{"formula": "Ag5IO6", "sg": "R-3c", "xc": "r2SCAN+D3", "lattice constant a [Å]": 5.855, "lattice constant c [Å]": 32.499, "measured": "a = 5.937, c = 32.147 Å (diffraction)"}
{"formula": "half-Heusler titanium cobalt antimonide", "xc": "BLYP", "isotropic shear modulus [GPa]": 64.7, "isotropic Young's modulus [GPa]": 165, "isotropic Poisson's ratio": 0.277, "elastic constant C11 [GPa]": 224, "elastic constant C12 [GPa]": 73.3, "elastic constant C13 [GPa]": 73.3, "measured": "Young's modulus 196 GPa (half-Heusler, polycrystal, spark plasma sintered, PEM)"}
{"formula": "KAg2SbS4", "sg": "I-42m, #121", "xc": "LAK", "volume [Å³ per atom]": 27, "measured": "volume 25.01 Å³/atom (diffraction)"}
{"formula": "thallium monochloride", "sg": "Pm-3m, #221", "xc": "r2SCAN+rVV10", "volume [Å³ per atom]": 27, "measured": "volume 29.68 Å³/atom (diffraction)"}
{"formula": "aragonite-type lead(II) carbonate", "xc": "r2SCAN", "cohesive energy [eV per atom]": 5.28, "measured": "cohesive energy 2358.3 kJ/mol (298 K)"}
{"formula": "2H-MoSe2", "sg": "P63/mmc", "case": "on the r2SCAN+rVV10 structure", "xc": "PBE0", "calculated band gap [eV]": 2.0, "measured": "band gap 1.1 eV (2H, indirect)"}
{"formula": "chalcopyrite CGSe", "xc": "MS2", "bulk modulus [GPa]": 69, "measured": "bulk modulus 71 GPa (chalcopyrite)"}
{"formula": "manganese niobium oxide (Mn4Nb2O9)", "sg": "P-3c1, #165", "xc": "RPBE", "volume [Å³ per atom]": 12, "measured": "volume 10.96 Å³/atom (diffraction)"}
{"formula": "Heusler Rh2MnGe", "sg": "Fm-3m", "xc": "BLYP", "formation energy [eV per atom]": -0.3}
{"formula": "barium chromate(V)", "sg": "R-3m, #166", "xc": "r2SCAN+rVV10", "cohesive energy [eV per atom]": 5.63}
{"formula": "zirconium(IV) silicate", "sg": "I4_1/amd, #141", "case": "geometry optimized with r2SCAN", "xc": "HISS", "calculated least direct gap [eV]": 7.74}
{"formula": "greenockite (cadmium monosulfide)", "xc": "HSE06+D3", "calculated least direct gap [eV]": 2.28, "measured": "band gap 2.4 eV (295 K)"}
{"formula": "SrGeO3", "sg": "Pm-3m", "xc": "rVV10", "lattice constant a [Å]": 3.876}
{"formula": "Sc2Al intermetallic", "sg": "P6_3/mmc, #194", "xc": "r2SCAN+rVV10", "spin moment of Sc [μB]": 0.31}
{"formula": "rock-salt sodium iodide", "xc": "r2SCANh", "remark": "without LO-TO splitting", "highest zone-center phonon frequency [cm⁻¹]": 115, "measured": "NaI (Fm-3m): highest zone-centre phonon 115 cm⁻¹ (film, far-infrared transmission)"}
{"formula": "indium orthovanadate-III", "case": "geometry optimized with r2SCAN", "xc": "r2SCAN with independent particles and HSE06's gap, where absorption reaches 1 per μm", "calculated optical gap [eV]": 4.97}